DFT results

C2HfTa (R-3m, #166); LDA; V/N: 11.3 Å³ per atom
GeO4Zr (Cmmm, #65), -0.75% biaxial strain in the (001) plane; rigid-ion Morse (force field); V/N: 11.0 Å³ per atom [lab value: unstrained GeO4Zr (I41/a): volume 10.41 Å³/atom (diffraction)]
Ca2ScWO6 (C2/m); PBEsol; V/N: 12.0 Å³ per atom
AlCu2InPt2Ti2 (P-4m2, #115); r²SCAN+rVV10; V/N: 14.9 Å³ per atom
Ag2In4Ni2Bi3Sb (C2); r²SCAN+rVV10; V/N: 22.0 Å³ per atom
P3S2TeY6 (C2/m, #12); PBEsol; V/N: 22.5 Å³ per atom
Al2BaO4 (P6322, #182), +3% uniaxial strain along [0001]; HSE06; V/N: 15.2 Å³ per atom [lab value: unstrained Al2BaO4 (P6322): volume 14.82 Å³/atom (diffraction)]
Cd3SnSe4 (Pm-3m); LDA; V/N: 22.3 Å³ per atom
Ag5Cu3 (P4/mmm, #123); r2SCAN; V/N: 15.1 Å³ per atom
HfNiPb (F-43m, #216); OFR2; V/N: 19.1 Å³ per atom
RbNaAg2Te2 (P-3m1); PBEsol; V/N: 28.7 Å³ per atom
MoSi2W (P21/m, #11); HSE06; V/N: 13.9 Å³ per atom